Compound & Symmetry & Case & Functional & Remark & Result & experimental value \\
\hline
Sc₂TiAlO & P4/mmm & - & SevenNet-0 (machine-learned potential) & doubtful: it relaxed to a cell whose proportions differ from the given one's by over 8% & Hill shear modulus 53.46 GPa; VRH Young's modulus 135.0 GPa; single-crystal elastic constant C11 206.8 GPa; single-crystal elastic constant C12 39.11 GPa; single-crystal elastic constant C13 55.64 GPa; single-crystal elastic constant C33 145.9 GPa & - \\
MgCdZnTe₃ & R3m & - & PET-OMAD-S (machine-learned potential) & - & Hill shear modulus 14.62 GPa; VRH Young's modulus 39.12 GPa; single-crystal elastic constant C11 59.44 GPa; single-crystal elastic constant C12 31.16 GPa; single-crystal elastic constant C13 26.73 GPa; single-crystal elastic constant C33 73.32 GPa & - \\
FrCsBr2Cl2 & P-1 & - & GGA-PBEsol & - & Hill shear modulus 4.71 GPa; VRH Young's modulus 12.10 GPa; frequency of the highest optical mode at Γ in the computed cell 241.5 cm^-1; ΔE_mix vs. C2/m FrBrCl and C2/m CsBrCl 0.737 meV atom⁻¹; polycrystalline Poisson's ratio ν (Hill average) 0.284; longitudinal wave velocity of the polycrystalline aggregate 1.986 km/s & - \\
HfNi₄Au & F4̄3m & - & MACE-MPA-0 (machine-learned potential) & - & Hill shear modulus 86.26 GPa; VRH Young's modulus 226.2 GPa; single-crystal elastic constant C11 301.4 GPa; single-crystal elastic constant C12 149.1 GPa; single-crystal elastic constant C44 93.73 GPa; polycrystalline Poisson's ratio ν (Hill average) 0.311 & - \\
Ta₃VW₄ & P4/mmm & - & PET-OMAD-S (machine-learned potential) & - & Hill shear modulus 61.86 GPa; VRH Young's modulus 170.6 GPa; single-crystal elastic constant C11 329.4 GPa; single-crystal elastic constant C12 188.4 GPa; single-crystal elastic constant C13 186.8 GPa; single-crystal elastic constant C33 327.8 GPa & - \\
Ag2HgGeSe4 & I-42m & - & GGA-PBEsol & - & Hill shear modulus 14.59 GPa; VRH Young's modulus 40.29 GPa; single-crystal elastic constant C11 67.34 GPa; single-crystal elastic constant C12 50.10 GPa; single-crystal elastic constant C13 51.00 GPa; single-crystal elastic constant C33 67.80 GPa & - \\
ZrTiN₂O & C2/m & - & MACE-MPA-0 (machine-learned potential) & - & Hill shear modulus 78.79 GPa; VRH Young's modulus 203.7 GPa; frequency of the highest optical mode at Γ in the computed cell 578.2 cm^-1; polycrystalline Poisson's ratio ν (Hill average) 0.293; longitudinal wave velocity of the polycrystalline aggregate 7.443 km/s; speed of sound (shear waves, polycrystal) 4.029 km/s & - \\
Li₂Cu₃Ni₃ & Fmmm & - & PET-OMat-S (machine-learned potential) & - & Hill shear modulus 46.75 GPa; VRH Young's modulus 123.8 GPa; frequency of the highest optical mode at Γ in the computed cell 444.2 cm^-1; polycrystalline Poisson's ratio ν (Hill average) 0.324; longitudinal wave velocity of the polycrystalline aggregate 5.050 km/s; speed of sound (shear waves, polycrystal) 2.578 km/s & - \\
ZrNbVW & F4̄3m & - & MACE-MPA-0 (machine-learned potential) & - & Hill shear modulus 16.32 GPa; VRH Young's modulus 47.35 GPa; single-crystal elastic constant C11 259.8 GPa; single-crystal elastic constant C12 111.8 GPa; single-crystal elastic constant C44 1.34 GPa; polycrystalline Poisson's ratio ν (Hill average) 0.451 & - \\
Cs₂K₂BeAs₂ & R3̄m & - & PET-MAD-S 1.6 (machine-learned potential) & - & Hill shear modulus 5.30 GPa; VRH Young's modulus 14.30 GPa; single-crystal elastic constant C11 27.78 GPa; single-crystal elastic constant C12 10.73 GPa; single-crystal elastic constant C13 8.67 GPa; single-crystal elastic constant C33 30.96 GPa & - \\
alpha-quartz SiO₂ & - & under an applied pressure of 4.5 GPa & PET-OMAD-S (machine-learned potential) & - & Hill shear modulus 40.12 GPa; VRH Young's modulus 96.65 GPa; single-crystal elastic constant C11 87.48 GPa; single-crystal elastic constant C12 31.40 GPa; single-crystal elastic constant C13 30.59 GPa; single-crystal elastic constant C33 139.9 GPa & SiO2 (P3221) at ambient pressure: shear modulus 44.1 GPa (single crystal, Hill average of measured single-crystal constants), Young's modulus 95.6 GPa (single crystal, Hill average of measured single-crystal constants); SiO2 (alpha quartz, P3121) at ambient pressure: C12 6.99 GPa (single crystal), C13 11.91 GPa (single crystal); SiO2 (quartz, P3121) at ambient pressure: C33 107.2 GPa (single crystal, 293 K); SiO2 (α quartz, P3121) at ambient pressure: C11 86.7 GPa (single crystal, constant electric field) \\
Rb₄AlGa₃Si₂Ge₂ & Imm2 & - & GGA-PBEsol & - & Hill shear modulus 22.51 GPa; VRH Young's modulus 54.52 GPa; ΔE_mix vs. P6̄m2 Rb₂Ga₂SiGe and P6̄m2 Rb₂Al₂SiGe 2.727 meV atom⁻¹; polycrystalline Poisson's ratio ν (Hill average) 0.211; longitudinal wave velocity of the polycrystalline aggregate 4.082 km/s; speed of sound (shear waves, polycrystal) 2.470 km/s & - \\